revPBE predicts that TiNbCu2 (#47) has a mean atomic volume of 14.9 A^3/atom.

vdW-DF predicts that D022 tantalum trialuminide (#139) has a mean atomic volume of 16.4 A^3/atom. In the lab, it shows a volume of 15.75 Å³/atom (293 K, diffraction).

RPBE predicts that Ca3NSb (#221) (uniaxial [001] strain of +1.6%) has a mean atomic volume of 24.1 A^3/atom. Experiment gives unstrained Ca3NSb (Pm-3m) a volume of 22.87 Å³/atom (diffraction).

GGA-PBEsol gives zinc-blende cadmium(II) selenide (#216) a Hill-averaged shear modulus G_H of 15.63 GPa, a Young's modulus E in the Hill approximation of 42.66 GPa, an elastic tensor component C11 of 64.49 GPa, an elastic tensor component C12 of 46.50 GPa, an elastic tensor component C44 of 22.63 GPa and a maximum zone-centre vibrational frequency of the computational cell of 183.5 cm-1. As measured, CdSe (F-43m) has a Young's modulus of 53 GPa (film, on GaSb (211)B substrate, nanoindentation). As measured, CdSe (P63mc) has a shear modulus of 15 GPa (polycrystal, 298 K).

GGA-PBEsol gives TiSiC2 (R3m) (+2% uniaxial strain along [1-100], other dimensions held) an avg. NN distance r_NN of 1.935 Å, a minimum first-shell coordination distance d_min of Si of 1.906 Å and a distance from Si to its farthest first-shell neighbor of 1.946 Å.

GGA-PBEsol gives Cu (copper) (#225) (biaxially strained by -0.8% in the (001) plane) a volumetric mass density of 9.376 g/cm³, an avg. NN distance r_NN of 2.499 Å, a minimum first-shell coordination distance d_min of Cu of 2.499 Å, a distance from Cu to its farthest first-shell neighbor of 2.524 Å and a (001) out-of-plane strain of 1.154 %. When unstrained Cu (cubic, Fm-3m) is measured, the density is 8.96 g/cm³ (298 K).

PET-OMAD-S (machine-learned potential) predicts that zinc-blende GaAs (F-43m) has a longitudinal sound velocity v_l (polycrystalline) of 4.634 km/s, a speed of sound (shear waves, polycrystal) of 2.663 km/s and a θ_D^el of 311.0 K. In the lab, GaAs (F-43m) shows a longitudinal speed of sound of 5.2 km/s (cubic), a transverse speed of sound of 3.35 km/s (single crystal, 300 K, piezoelectrically active shear mode) and a Debye temperature of 355 K (zincblende).

r²SCAN gives VNbCN (#156) (lattice parameters set to HfNbCN values) a density of states N(E) averaged over approximately E_F ± 0.2 eV of 0.663 states/eV per atom and an average Fermi velocity of 2.967 10⁵ m/s.

AM05 predicts that zinc-blende ZnS (F-43m) (+1% uniaxial strain along [111], other dimensions held) has an energy relative to the unstrained structure of 0.777 meV per atom and a uniaxial stress σ (positive in tension) of 1.221 GPa.

rigid-ion Morse (force field) gives rutile germanium(IV) oxide (biaxially strained by -0.75% in the (001) plane) an energy relative to the unstrained structure of 1.700 meV per atom and a half-trace of the in-plane stress tensor (compression negative) of -3.925 GPa.

GGA-PBE gives CoCuAl2 (#225) (remark: without LO-TO splitting) a highest optical phonon frequency at Γ of 316 cm-1.

GGA-PBE gives Y2ScAlN4 (R-3m) (remark: doubtful: the gap is so narrow that the bands may be inverted) an effective mass of electrons of 0.25 mₑ.

r²SCAN predicts that Ge5Sn (#119) has a mean atomic volume of 24.8 A^3/atom.

PET-OMAD-S (machine-learned potential) gives ilmenite-type magnesium metasilicate a mean atomic volume of 8.8 A^3/atom. In the lab, it shows a volume of 8.75 Å³/atom (diffraction).

GGA-PBE predicts that cubic rhenium(VI) oxide (biaxially strained by +1.2% in the (001) plane) (remark: doubtful) has a density of states N(E) averaged over approximately E_F ± 0.2 eV of 0.223 states/eV per atom.

GGA-PBEsol predicts that CuSn3 (#123) has a mean atomic volume of 22.2 A^3/atom.

WC gives B2 RhAl (Pm-3m) (-0.5% uniaxial strain along [111]) a mean atomic volume of 13.3 A^3/atom.

PBE+D3(BJ) gives H2CdO2 (P-3m1) a B_0 of 49 GPa. In experiments on it, the bulk modulus is 37.6 GPa (powder, 300 K, X-ray diffraction in a diamond anvil cell).

r²SCAN predicts that TiAg (P4/nmm) has a formation enthalpy of -0.04 eV/atom. In the lab, it shows a formation enthalpy of -3.199 kJ/mol (powder, direct synthesis calorimetry).

GGA-PBE gives zinc-blende cadmium(II) telluride (#216) (biaxially strained by +1.2% in the (001) plane) an effective mass of electrons of 0.05 mₑ. When unstrained CdTe (cubic, F-43m) is measured, the electron mass is 0.096 m_e.

GGA-PBE gives hexagonal close-packed zinc metal (under 12 GPa) a mean atomic volume of 13.4 A^3/atom. Experimentally, Zn (P63/mmc) at ambient pressure has a volume of 15.21 Å³/atom (diffraction).

PET-OMAD-S (machine-learned potential) predicts that CdZnS2 (P-4m2) has a B_0 of 67 GPa.

GGA-PBEsol predicts that BaPb3Se4 (#221) has a calculated electronic band gap of 0.45 eV.

GGA-PBE gives In2AsN (#115) (remark: doubtful) a density of states N(E) averaged over approximately E_F ± 0.4 eV of 0.166 states/eV per atom.